Simulation summary

- ordered AlAs0.25Sb0.75 (space group Pmm2): rSCAN (remark: doubtful: it includes the strain energy of another functional's geometry) E_f -0.36 eV per atom
- ordered Mg0.375Hg0.625S0.625Te0.375 (space group P3m1): WC (remark: doubtful: it includes the strain energy of another functional's geometry) E_f -0.53 eV per atom
- RbScZnBr3Cl3 (space group P1): SevenNet-l3i5+D3(BJ) (machine-learned potential) E_f -1.78 eV per atom
- InHfZn intermetallic (space group I4mm): r²SCAN+rVV10 E_f -0.13 eV per atom
- KS (space group P63/mmc): DFT-r2SCAN E_f -1.12 eV per atom [measured: KS (P-62m): formation enthalpy = -1.12 eV/atom (powder, 298.15 K, National Bureau of Standards selected value from evaluated thermochemical measurements)]
- Rb3ClBr2 (space group P-3m1): DFT-r2SCAN E_f -2.13 eV per atom
- BaNiZnF6 (barium nickel zinc fluoride) (space group P312): WC E_f -2.71 eV per atom
- ScRhCu2 (space group P4/mmm): DFT-HSE06 E_f -0.55 eV per atom
- Ba4O3 (space group P-43m): vdW-DF-C09 E_f -2.33 eV per atom
- ScPtZn (space group Cmcm): DFT-HSE06 E_f -1.07 eV per atom
- ordered AgGa0.5Al0.5Se2 (space group I-42m): DFT-r2SCAN E_f -0.61 eV per atom
- CsAuCl6 (cesium gold chloride) (space group R-3): DFT-PBEsol E_f -0.69 eV per atom
- tetragonal BaNi2As2 (space group I4/mmm): DFT-r2SCAN E_f -0.75 eV per atom
- CaGeTe2 (space group P4/mmm): r²SCAN+SOC (remark: doubtful: it includes the strain energy of another functional's geometry) E_f -0.89 eV per atom
- ordered Sc2Hf0.5Ti0.5Co3 (space group I4/mmm): r²SCAN+rVV10 (remark: doubtful: it includes the strain energy of another functional's geometry) E_f -0.37 eV per atom
- La2CoAg3Si4 (lanthanum cobalt silver silicide) (space group C222): DFT-r2SCAN (remark: not the ground state) E_f -0.49 eV per atom
- Zr2MoCN (space group C2): DFT-PBEsol E_f -0.93 eV per atom
- SrHg2Ge2 (strontium mercury germanide) (space group I4/mmm): LAK (remark: doubtful: it includes the strain energy of another functional's geometry) E_f 0.11 eV per atom
- IrPdNi2Si2 (space group P4mm): DFT-HSE06 E_f -0.70 eV per atom
- Ba2ScRuO6 (barium scandium ruthenium oxide) (space group Fm-3m): rSCAN (remark: not the ground state) E_f -2.80 eV per atom
- BaMgW2O8 (barium magnesium tungsten oxide) (space group I-4m2): DFT-PBEsol E_f -2.37 eV per atom
- stannite Ag2CdGeSe4 (space group I-42m): DFT-r2SCAN E_f -0.37 eV per atom
- ordered Cd0.25Hg0.5Zn0.25Te (space group R3m): DFT-HSE06 E_f -0.43 eV per atom
- CdGa2SiAs4 (space group I-42m): DFT-HSE06 E_f -0.33 eV per atom